Computed values

CoNiSi₂ (space group #11), (011) surface plane, non-spin-polarized
functional: r²SCAN
work function: 4.55 eV

ScWB₄ (space group #55), (041) surface plane
functional: r²SCAN
work function: 4.48 eV

YPdGa₂ (space group #63), (021) surface plane
functional: r²SCAN+rVV10
work function: 3.58 eV

Sm₂ErGa₂ (space group #127), (221) surface plane
functional: r²SCAN
work function: 3.35 eV

TiRhZn (space group #164), (011̄2) surface plane
functional: r²SCAN
work function: 4.40 eV

NbB₃ (space group #15), (001) surface plane
functional: r²SCAN
work function: 6.29 eV

D019 WIr₃ (space group #194), (101̄0) surface plane
functional: r²SCAN
work function: 5.18 eV

Mn₅Ga₂Si (space group #139), (116) surface plane
functional: r²SCAN
work function: 4.43 eV

Y₂AgGa (space group #225), (110) surface plane
functional: r²SCAN
work function: 3.58 eV

HoAu₃ (space group #59), (011) surface plane
functional: r²SCAN
work function: 4.72 eV

Zr₃Sn₄Sb₂ (space group #5), (201) surface plane
functional: r²SCAN
work function: 4.13 eV

Hf₂V₃Co (space group #166), (011̄2) surface plane, non-spin-polarized
functional: r²SCAN
work function: 3.66 eV

YPd₂Ga (space group #62), (101) surface plane
functional: r²SCAN
work function: 3.14 eV

La₃Ru₂Sn₃ (space group #12), (001) surface plane
functional: r²SCAN
work function: 2.86 eV

BaAg (space group #62), (101) surface plane
functional: r²SCAN
work function: 2.19 eV

Pt (space group #225), (110) surface plane
functional: r²SCAN+rVV10
work function: 5.54 eV
experiment: work function = 5.4 eV ((110) face)

Fe7Ni5 (space group Cmmm), (061) surface
functional: r²SCAN
work function: 4.83 eV

Y₄InN₃ (space group #194), (101̄2) surface plane
functional: r²SCAN
work function: 2.85 eV

Ir2SnSb (space group Pmc21), (110) surface
functional: r²SCAN+rVV10
work function: 4.74 eV

La₄N₃ (space group #166), (011̄8) surface plane
functional: r²SCAN+rVV10
work function: 2.32 eV

C15 YFe2 (space group Fd-3m), (311) surface
functional: r²SCAN+rVV10
work function: 3.36 eV

Zr₃GaC (space group #63), (011) surface plane
functional: r²SCAN
work function: 3.57 eV

SnIrSe (space group #14), (001) surface plane
functional: r²SCAN
work function: 4.81 eV

NbIrZn (space group #216), (110) surface plane
functional: r²SCAN
work function: 4.25 eV